Calculated properties

As measured, unstrained CdSe (hexagonal, P63mc) has a band gap of 1.75 eV.
Task: estimate the DD-r²SCANH result for wurtzite CdSe [P63mc] (+2.25% shear strain between [0001] and [11-20]).
Answer: calculated minimum vertical band gap 1.893 eV

Q: What does HSE06 give for K2ZrI4Br2 [I4/m, No. 87]?
A: The calculated minimum vertical band gap is 3.050 eV.

Q: What does r²SCAN0 give for CAuClSe [Cmcm, No. 63] (-1.5% equibiaxial strain in (010), other strain components zero)?
A: The calculated minimum vertical band gap is 3.860 eV.

Task: estimate the HSE06 result for La2S2Te [I4/mmm, No. 139].
Answer: calculated minimum vertical band gap 1.900 eV

Q: What does HSE06 give for Cs2NbO3F [I4mm, No. 107] (at the lattice parameters of Rb2NbO3F)?
A: The calculated minimum vertical band gap is 3.931 eV and the hole effective mass mh* harmonically averaged over directions is 1.565 mₑ.

Task: estimate the B3LYP result for AgSbSe [Pnma] (+0.8% uniaxial strain along [001]) (remark: doubtful: the run may have ended in a false, metastable or unconverged electronic or spin state).
Answer: calculated minimum vertical band gap 0.258 eV

Task: estimate the HSE06 result for Rb2AgTlF6 [Fm-3m, No. 225].
Answer: calculated minimum vertical band gap 1.940 eV

Q: What does LDA give for C6H6O7 [P212121] (at 2 GPa)?
A: The calculated minimum vertical band gap is 4.239 eV.

Task: estimate the DD-r²SCANH result for He [Fm-3m, No. 225].
Answer: calculated minimum vertical band gap 29.02 eV

Q: What does HSE06 give for NaZn4As3 [R-3m, No. 166] (under uniaxial strain of -1.6% in the [11-20] direction)?
A: The calculated minimum vertical band gap is 0.810 eV, the E_strained − E_unstrained is 2.085 meV per atom and the σ (uniaxial, tension positive) is -1.755 GPa.

Task: estimate the PBEsol+U result for Sr3PbO4 [Pm-3m, No. 221].
Answer: calculated minimum vertical band gap 1.509 eV

Task: estimate the HSE06 result for ordered FeAsTe0.5Se0.5 [P-1, No. 2].
Answer: calculated minimum vertical band gap 1.646 eV

Q: What does HSE06 give for Ba2CdWO6 [Fm-3m, No. 225] (at the lattice parameters of Ba2ZnWO6)?
A: The calculated minimum vertical band gap is 4.856 eV.

Q: What does HSE06 give for ordered AgCNTe0.75S0.25 [Pm, No. 6] (+4.5% equibiaxial strain in (001), other strain components zero)?
A: The calculated minimum vertical band gap is 2.658 eV and the optical transition energy (median) is 6.392 eV.

Q: What does LDA give for Cs4TaSb3N8 [P-4, No. 81]?
A: The calculated minimum vertical band gap is 1.526 eV.

Measurements on unstrained V2O5 (Pmmn) find a smallest direct gap of 2.3 eV (powder, diffuse reflectance).
Task: estimate the DD-RSH-CAM result for orthorhombic V2O5 [Pmmn, No. 59] (under +3% shear between [001] and [010]).
Answer: calculated minimum vertical band gap 4.605 eV

Task: estimate the HSE06 result for Cd2ZnSSe2 [Cmc21] (-2.4% uniaxial strain along [100]).
Answer: calculated minimum vertical band gap 1.915 eV, E_strained − E_unstrained 2.965 meV per atom and σ (uniaxial, tension positive) -1.447 GPa

Task: estimate the rev-vdW-DF2 result for SnW2O8 [P-3m1, No. 164].
Answer: calculated minimum vertical band gap 3.908 eV

Task: estimate the LDA result for C4H4GaI3N2 [P-1] (at 4 GPa).
Answer: calculated minimum vertical band gap 1.893 eV

As measured, ZnTe (P63mc) has a band gap of 2.3 eV (nanostructure, micro-photoluminescence of single nanowires at room temperature).
Task: estimate the AM05 result for wurtzite ZnTe [P63mc, No. 186] (under uniaxial strain of +2% in the [11-20] direction).
Answer: calculated minimum vertical band gap 1.203 eV

Q: What does HSE06+D3(BJ) give for Nb3VS10 [Pm, No. 6]?
A: The calculated minimum vertical band gap is 0.887 eV.

Q: What does PBE0 give for Ag2InF5 [Cmcm, No. 63]?
A: The calculated minimum vertical band gap is 3.809 eV.

Q: What does HSE06 give for PbMg2ZnSe4 [Pm, No. 6]?
A: The calculated minimum vertical band gap is 2.477 eV.

Q: What does PBEsol give for CuAl2PTe2 [I-4m2, No. 119]?
A: The calculated minimum vertical band gap is 0.639 eV.